{"formula": "ZnSnO2", "sg": "No. 99", "case": "at 1 GPa", "xc": "r2SCAN+D3(BJ)", "theoretical electronic band gap [eV]": 0.00}
{"formula": "SrN2", "sg": "I4/mmm", "xc": "DFT (r2SCAN)", "remark": "without LO-TO splitting", "highest-frequency Γ mode without LO–TO splitting [cm⁻¹]": 1583}
{"formula": "wurtzite HgS", "xc": "DFT-PBEsol", "ρ_calc [g/cm^3]": 7.564, "mean nearest-neighbor separation [Å]": 2.547, "unit-cell parameter a [Å]": 4.167, "c-axis length [Å]": 6.795, "average S-site bond length (4 nearest neighbors) [Å]": 2.550, "measured": "HgS (trigonal, red, P3121): density 8.1 g/cm³ (293 K)"}
{"formula": "AlGaIn2O6", "sg": "No. 146", "case": "+1% uniaxial strain along [0001]", "xc": "GW (G0W0 from PBEsol)", "theoretical Eg (direct) [eV]": 3.812}
{"formula": "Zn2KBO3Cl2", "sg": "No. 155", "case": "-1.6% biaxial strain in the (0001) plane", "xc": "DFT-PBEsol", "cell volume per atom [Å^3/atom]": 20.1}
{"formula": "VTa3S10", "sg": "No. 99", "case": "at 4 GPa", "xc": "DFT-PBE", "magnetization M [μ_B/atom]": 0.03}
{"formula": "alpha-CaH2", "xc": "PBE0@PBE", "theoretical Eg (direct) [eV]": 5.741}
{"formula": "RuMnLiO4", "sg": "No. 74", "xc": "PBE+U", "ΔEf [eV per atom]": -1.85}
{"formula": "WC-type MoC", "xc": "DFT-PBEsol", "directionally averaged resistivity–mean free path product [10⁻¹⁶ Ω m²]": 16.14, "resistivity–mean free path product in the basal plane [10⁻¹⁶ Ω m²]": 15.20, "(ρλ)_c [10⁻¹⁶ Ω m²]": 18.41, "ν_VRH": 0.218, "polycrystalline P-wave velocity [km s⁻¹]": 9.027, "transverse wave speed cT in a polycrystalline solid [km s⁻¹]": 5.418, "measured": "MoC (phase not stated): Poisson's ratio 0.2038 (298 K, sample density 7.60 g/cm3, not fully dense)"}
{"formula": "8H-SiC", "case": "-0.5% uniaxial strain along [1-100]", "xc": "Vashishta (force field)", "total energy per atom referenced to zero strain [meV/atom]": 0.270, "uniaxial tensile stress (negative in compression) [GPa]": -1.678}
{"formula": "SnHfO4", "sg": "No. 166", "xc": "DFT-PBEsol", "cell volume per atom [Å^3/atom]": 10.8}
{"formula": "Zn2Ge", "sg": "No. 225", "xc": "DFT (LDA)", "cell volume per atom [Å^3/atom]": 16.9}
{"formula": "CdY", "sg": "No. 221", "xc": "DFT-PBEsol", "cell volume per atom [Å^3/atom]": 25.1, "measured": "volume 25.72 Å³/atom (diffraction)"}
{"formula": "NiPd5Ge3", "sg": "No. 38", "xc": "WC", "electronic DOS in a window of about ±0.2 eV centered on the Fermi energy [states/eV per atom]": 0.242}
{"formula": "FeSi-type RuSi", "sg": "P213", "xc": "WC", "theoretical electronic band gap [eV]": 0.22, "measured": "band gap 0.26 eV (electrical transport)"}
{"formula": "ordered MnTe0.75Se0.25", "sg": "No. 166", "case": "+0.75% uniaxial strain along [0001]", "xc": "MACE-MPA-0 (machine-learned potential)", "cell volume per atom [Å^3/atom]": 23.3}
{"formula": "La5YO9", "sg": "R3", "case": "+1.2% biaxial strain in the (0001) plane", "xc": "HSE06@PBE", "theoretical Eg (direct) [eV]": 5.711}
{"formula": "Si7C3", "sg": "No. 160", "case": "+1.5% biaxial strain in the (0001) plane", "xc": "GFN1-xTB (tight binding)", "cell volume per atom [Å^3/atom]": 15.5}
{"formula": "VPBr", "case": "sheet, +2% biaxial strain in its plane", "xc": "DFT (r2SCAN)", "remark": "doubtful", "vacuum work function [eV]": 4.22}
{"formula": "W2GeSiO8", "sg": "No. 82", "xc": "SevenNet-l3i5 (machine-learned potential)", "VRH shear modulus G [GPa]": 67.78, "E_Hill [GPa]": 186.0, "elastic modulus C11 [GPa]": 372.2, "elastic modulus C12 [GPa]": 231.6, "elastic modulus C13 [GPa]": 168.1, "elastic modulus C33 [GPa]": 323.4}
{"formula": "ZrSSe", "sg": "No. 12", "case": "+1.5% uniaxial strain along [010], other dimensions held", "xc": "GLLB-SC", "theoretical electronic band gap [eV]": 1.20, "measured": "ZrSSe (P-3m1): band gap 1.46 eV (single crystal, n-type, approximate)"}
{"formula": "MnCoPdNi", "sg": "Pmm2", "case": "+1% biaxial strain in the (010) plane", "xc": "DFT-PBEsol", "unit-cell parameter a [Å]": 2.656, "lattice parameter b [Å]": 3.519, "c-axis length [Å]": 5.251, "ρ_calc [g/cm^3]": 9.441, "mean nearest-neighbor separation [Å]": 2.468, "shortest Mn–neighbor distance in the first coordination shell [Å]": 2.422}
{"formula": "NiCoPd2O4", "sg": "No. 10", "case": "-4.5% uniaxial strain along [001]", "xc": "DFT-PBEsol", "magnetization M [μ_B/atom]": 0.12}
{"formula": "VRuO4", "sg": "No. 65", "case": "+3% biaxial strain in the (001) plane", "xc": "BLYP", "theoretical electronic band gap [eV]": 0.00}